First-principles data

ordered Mg0.25Zn0.75S (P3m1) was studied in r²SCAN, where its lattice constant a equals 3.852 Å and its lattice constant c equals 12.64 Å.
Within revPBE, O replacing N (site 3 of 4) in C1 Hf2 N2 Nb1 (Pmm2) (12.5% O) (remark: doubtful: the average over energy may be far from the value at the Fermi level itself, and can even change the other way) is found to have a density of states within about 0.4 eV of the Fermi level of 0.298 states/eV per atom.
Ba2ZrTiO6 (P4mm) was studied in mBJ, where its computed band gap equals 3.3 eV. As measured, Ba2ZrTiO6 (alloy, Pm-3m) has a band gap of 3.3 eV (diffuse reflectance).
Ag3As (P63/mmc) was studied in r²SCAN, where its computed band gap equals 0.0 eV.
Within PBE, a neutral missing N atom (site 2 of 6) in ordered Ga0.5Al0.5N (Cm) (24-atom cell) is found to have a computed widest gap near the Fermi level of 1.979 eV and a computed gap between filled and empty levels of 0.000 eV.
Within PBE, Ga replacing Mg in ordered Mg0.5Zn0.5Se (P-4m2) (1 in 8) is found to have a substitution energy of 2.3 eV.
Within SevenNet-l3i5+D3(BJ) (machine-learned potential), As replacing Se (site 2 of 2) in ordered AlTe0.25Se0.5S0.25 (P3m1) (1 in 8) is found to have a substitution energy of 1.5 eV.
Within GLLB-SC, a free-standing 2D crystal of ordered WS1.5Se0.5 (Pm) (2 layers) is found to have a computed smallest direct gap of 1.967 eV.